Simulation summary

Task: estimate the r2SCAN meta-GGA result for Nb3AsP2 (space group C2, No. 5) (under biaxial strain of +1.6% in the (100) plane).
Answer: unit cell dimension a 4.759 Å, length of lattice vector b 11.74 Å, unit cell dimension c 7.660 Å, crystal density 6.822 g/cm3, average nearest-neighbour interatomic distance 2.560 Å and longest As–X distance (X = first-shell neighbor) 2.649 Å

Q: What does DFT (PBEsol) give for CdZnSn2O6 (space group R3, No. 146) (ordering with R3 symmetry, 100% of pairs unlike)?
A: The unit cell dimension a is 5.405 Å, the unit cell dimension c is 14.09 Å, the crystal density is 7.143 g/cm3 and the average nearest-neighbour interatomic distance is 2.058 Å.

Q: What does DFT (PBE) give for PbB2GeO6 (space group R-3, No. 148) (under biaxial strain of -0.5% in the (0001) plane)?
A: The unit cell dimension a is 4.822 Å, the unit cell dimension c is 16.96 Å, the crystal density is 5.797 g/cm3, the average nearest-neighbour interatomic distance is 1.558 Å, the shortest B–X distance (X in the first shell) is 1.385 Å and the longest B–X distance (X = first-shell neighbor) is 1.385 Å.

Task: estimate the rev-vdW-DF2 result for GeBi2Sb2Te7 (space group P-3m1, No. 164).
Answer: unit cell dimension a 4.345 Å, unit cell dimension c 23.95 Å, crystal density 6.902 g/cm3 and average nearest-neighbour interatomic distance 3.050 Å

Measurements on unstrained Li2AuSb (F-43m) find a = 6.442 Å (diffraction).
Q: What does r2SCAN meta-GGA give for Li2AuSb (space group F-43m, No. 216) (+2.4% axial strain in the [111] direction)?
A: The unit cell dimension a is 6.579 Å, the crystal density is 7.762 g/cm3, the average nearest-neighbour interatomic distance is 2.826 Å, the shortest Au–X distance (X in the first shell) is 2.821 Å and the average transverse strain is -0.418 %.

Q: What does DFT (PBEsol) give for RhIrO4 (space group Cmmm, No. 65) (+0.8% axial strain in the [001] direction)?
A: The unit cell dimension a is 6.281 Å, the length of lattice vector b is 6.332 Å, the unit cell dimension c is 3.142 Å, the crystal density is 9.543 g/cm3, the average nearest-neighbour interatomic distance is 1.945 Å and the shortest Rh–X distance (X in the first shell) is 1.966 Å.

Q: What does PBE+D3(BJ) give for Hf3SnS8 (space group P-3m1, No. 164) (under biaxial strain of +2% in the (0001) plane)?
A: The unit cell dimension a is 3.687 Å, the unit cell dimension c is 22.87 Å, the crystal density is 5.616 g/cm3, the average nearest-neighbour interatomic distance is 2.563 Å, the shortest S–X distance (X in the first shell) is 2.555 Å and the longest S–X distance (X = first-shell neighbor) is 2.587 Å.

Task: estimate the DFT (PBEsol) result for CdSiMoO6 (space group P312, No. 149).
Answer: unit cell dimension a 4.934 Å, unit cell dimension c 4.788 Å, crystal density 5.469 g/cm3, average nearest-neighbour interatomic distance 1.863 Å, shortest Cd–X distance (X in the first shell) 2.312 Å and longest Cd–X distance (X = first-shell neighbor) 2.312 Å

Task: estimate the DFT (PBEsol) result for Pt6GeSi (space group P4/mmm, No. 123) (at a pressure of 1.5 GPa).
Answer: unit cell dimension a 3.885 Å, unit cell dimension c 7.769 Å, crystal density 18.01 g/cm3, average nearest-neighbour interatomic distance 2.721 Å and average of the 12 shortest interatomic distances from the Si site 2.724 Å

Task: estimate the PBE+D3(BJ) result for TiSn2S3Se3 (space group P3m1, No. 156) (under biaxial strain of +0.8% in the (0001) plane).
Answer: unit cell dimension a 3.686 Å, unit cell dimension c 17.42 Å, crystal density 5.008 g/cm3, average nearest-neighbour interatomic distance 2.584 Å, shortest S–X distance (X in the first shell) 2.452 Å and longest S–X distance (X = first-shell neighbor) 2.593 Å

Task: estimate the r2SCAN+D3(BJ) result for WSSe (space group R3m).
Answer: unit cell dimension a 3.235 Å, unit cell dimension c 19.08 Å, crystal density 8.495 g/cm3 and average nearest-neighbour interatomic distance 2.450 Å

Task: estimate the r2SCAN+rVV10 result for NbW3Se8 (space group P-6m2, No. 187) (under biaxial strain of +2% in the (0001) plane).
Answer: unit cell dimension a 3.406 Å, unit cell dimension c 25.91 Å, crystal density 8.139 g/cm3, average nearest-neighbour interatomic distance 2.562 Å, shortest Se–X distance (X in the first shell) 2.553 Å and longest Se–X distance (X = first-shell neighbor) 2.588 Å

Q: What does PBE+U give for Zr2V6PbO18 (space group P-1, No. 2)?
A: The unit cell dimension a is 6.641 Å, the length of lattice vector b is 6.819 Å and the unit cell dimension c is 7.011 Å.

Experimentally, NaMgAs (P4/nmm) at ambient pressure has a = 4.422, c = 7.138 Å (diffraction).
Q: What does DFT (PBEsol) give for NaMgAs (space group P4/nmm, No. 129) (at a pressure of 0.5 GPa)?
A: The unit cell dimension a is 4.356 Å, the unit cell dimension c is 7.086 Å, the crystal density is 3.018 g/cm3, the average nearest-neighbour interatomic distance is 2.764 Å, the shortest Na–X distance (X in the first shell) is 2.941 Å and the longest Na–X distance (X = first-shell neighbor) is 3.620 Å.

Task: estimate the r2SCAN meta-GGA result for AuPb2Sn2 (space group Ccc2, No. 37) (under biaxial strain of +1% in the (001) plane).
Answer: unit cell dimension a 6.813 Å, length of lattice vector b 12.22 Å, unit cell dimension c 6.637 Å, crystal density 10.21 g/cm3, average nearest-neighbour interatomic distance 2.933 Å and shortest Au–X distance (X in the first shell) 2.879 Å

Measurements on unstrained Ta5Si3 (I4/mcm) find a density of 13.06 g/cm³ (X-ray). Measurements on unstrained Ta5Si3 (T1, tetragonal, I4/mcm) find a = 9.88 Å.
Task: estimate the r2SCAN meta-GGA result for alpha-pentatantalum trisilicide (space group I4/mcm, No. 140) (under biaxial strain of -0.8% in the (001) plane).
Answer: unit cell dimension a 6.477 Å, unit cell dimension c 11.94 Å, crystal density 13.11 g/cm3, average nearest-neighbour interatomic distance 2.548 Å, shortest Si–X distance (X in the first shell) 2.375 Å and longest Si–X distance (X = first-shell neighbor) 2.986 Å